Simulation summary

chalcopyrite zinc silicon phosphide (I-42d) by HSE -> computed least direct gap 1.98 eV; vs experiment: smallest direct gap 3.03 eV (80 K, thermoreflection)
Mg2ZnTe3 (Cmc21) by r2SCAN+rVV10 -> volume 31.6 Å³ per atom
C3Ca2O9Sr (P31c) by r²SCAN -> formation energy -2.42 eV per atom
(01-11)-oriented In2N2NbTi3 surface (P3m1) by GGA-PBEsol -> surface energy 1.81 J/m²
Al2SSe2 (Imm2) by r²SCAN -> formation energy -1.08 eV per atom
Sr(H2PO2)2 (strontium hypophosphite) (C2/c) by derived from diffusion Monte Carlo on cohesion (with LDA's fixed nodes) and from the RPA on formation and cohesion (on r2SCAN's orbitals) -> shortfall of the RPA's cohesive energy 0.21 eV per atom
calcite-type gallium borate by r²SCAN -> volume 8.6 Å³ per atom; vs experiment: volume 8.53 Å³/atom (100 K, diffraction)
LiScSe2 (R-3m), (10-17) surface by r2SCAN+rVV10 -> surface energy 0.57 J/m²
D024 Ni3Ti by r²SCAN -> formation energy -0.47 eV per atom; vs experiment: formation enthalpy -169 kJ/mol (by direct synthesis calorimetry)
AlFeH6Na (P312) by r²SCAN -> energy to give off H2 0.28 eV per molecule, mass that the first step gives off as H2 3.60 %
SrPd (Cmcm) by r²SCAN -> volume 27.1 Å³ per atom
Al3Mn (P4_2/mnm) by r²SCAN -> density 3.47 g/cm³, energy above competing phases 90 meV/atom, cohesive energy 3.63 eV/atom, states at Fermi level 0.10 per eV per atom; vs experiment: Al3Mn (phase not stated): density 3.896 g/cm³ (X-ray)
FeAl (iron monoaluminide) (P4/mmm) by r²SCAN -> magnetisation 0.00 T, size of the spin polarisation at Fermi level 0.00 %, lead of parallel spins over the best other order -180 meV per magnetic atom
diamond cubic silicon by HSE -> computed least direct gap 3.31 eV; vs experiment: smallest direct gap 3.4 eV (298 K, at Γ)
MgAl2SiN4 (Pmn21) by diffusion Monte Carlo on cohesion (with LDA's fixed nodes, against r2SCAN+rVV10) -> correction by diffusion Monte Carlo to the cohesive energy -0.11 eV per atom
CdF4Rb2 (I4/mmm) by r²SCAN -> volume 19.3 Å³ per atom
GeTe2 (P-3m1) by rev-vdW-DF2 -> formation energy 0.01 eV per atom
CuInMo2O8 (C2/c) by HSE -> computed least direct gap 1.30 eV, computed band gap with spin-orbit coupling 1.18 eV
AsHgInSe (R3m) by r2SCAN+rVV10 -> shear modulus 21 GPa, Young's modulus 55 GPa
CaMgPd (Pnma) by r²SCAN -> density 4.23 g/cm³, energy above competing phases -22 meV/atom, cohesive energy 3.23 eV/atom, states at Fermi level 0.40 per eV per atom
MoO7P2 (C2) by r2SCAN+U -> volume 12.1 Å³ per atom; vs experiment: MoO7P2 (Pa-3): volume 12.53 Å³/atom (diffraction)
NaBaP3O9·3H2O (P-1) by r2SCAN0 -> volume 11.7 Å³ per atom; vs experiment: volume 11.88 Å³/atom (diffraction)
(100)-oriented As2CdGeK surface (P-1) by r2SCAN+rVV10 -> ionization energy 2.71 eV
ordered AlAs0.875P0.125 (F-43m) by HSE -> volume 22.6 Å³ per atom